Benchmark for HoBi2O4Cl (P4/mmm)

Lattice constant a
- calculated, PBEsol: 3.84 Å
- experiment: 3.849 Å (diffraction)

Volume
- calculated, r2SCAN+rVV10: 16.35 Å³/atom
- calculated, PBE: 17.15 Å³/atom
- calculated, Hartree-Fock: 17.51 Å³/atom
- calculated, SevenNet-0 (machine-learned potential): 17.15 Å³/atom
- calculated, PBEsol: 16.29 Å³/atom
- calculated, SCAN+rVV10: 16.35 Å³/atom
- calculated, r2SCAN: 16.6 Å³/atom
- calculated, HSE06: 16.7 Å³/atom
- experiment: 16.46 Å³/atom (diffraction)

Lattice constant c
- calculated, PBEsol: 8.84 Å
- experiment: 8.885 Å (diffraction)